cubic ThO2: calculated and measured properties

Poisson's ratio: calculated: SCAN 0.294; PBEsol 0.297; AM05 0.295; B3LYP 0.293; vdW-DF-cx 0.298; r2SCAN 0.297; optB88-vdW 0.299; r2SCAN+D4 0.297; rVV10 0.298; HSE06 0.293; PBE 0.298; r2SCAN+rVV10 0.297; PBE0 0.293; LDA 0.296 | expt.: 0.28 (303 K, density 9700 kg/m3); 0.275 (ceramic, density 9.722 g/cm3); 0.29 (ceramic, 298 K, extrapolated to zero porosity); 0.284 (single crystal, 298 K, Voigt-Reuss-Hill average of ultrasonic single-crystal constants)